Computed values

| formula | symmetry | experiment | functional | remark | result |
|---|---|---|---|---|---|
| LaScCu2O2Te2 | P4mm, no. 99 | - | vdW-DF-cx | doubtful: it includes the strain energy of another functional's geometry | formation energy -1.82 eV/atom |
| NbPdZn2 | P4/mmm, no. 123 | - | PBEsol | doubtful: it relaxed to a cell whose proportions differ from the given one's by over 8% | electron-phonon resistivity at 300 K 13.5 micro-ohm cm |
| LiAgMoO4 | I-4 | - | PBEsol | - | conduction-band effective mass 0.91 m0 |
| Bi2SO6 | Ccce, no. 68 | - | evGW@r2SCAN | - | theoretical direct band gap 4.053 eV |
| Ba2OTe | P4/nmm, no. 129 | a = 5.034, c = 9.944 Å (200 K, diffraction) | r2SCAN | - | unit cell dimension a 5.070 angstrom; c lattice constant 10.06 angstrom; ρ_calc 5.373 g/cm3; mean nearest-neighbor separation 2.795 angstrom |
| MgSc2CAs | P4/mmm | - | SevenNet-0 (machine-learned potential) | - | C44 19.13 GPa; ν_H 0.371; v_L (polycrystal) 5.780 km/s; shear sound speed (polycrystalline) 2.621 km/s; θ_D from elastic constants 342.3 K |
| BS | P-3m1, no. 164 | - | rev-vdW-DF2 | - | average volume per atom 13.9 Å3/atom |
| Cu5S2SeTe2 | R3m | - | PBEsol | - | minimum optical phonon frequency ω_min at the Γ point (imaginary modes negative) 29.87 cm^-1 |